When HfSiO4 (I41/amd) is measured, the volume is 10.73 Å³/atom (diffraction).
Q: What does r2SCAN+rVV10 give for scheelite-type HfSiO4 in I41/a?
A: The average volume per atom is 9.7 Å^3/atom.

Task: estimate the r2SCAN+rVV10 result for K2AgTaTe4 in Fddd.
Answer: average volume per atom 35.8 Å^3/atom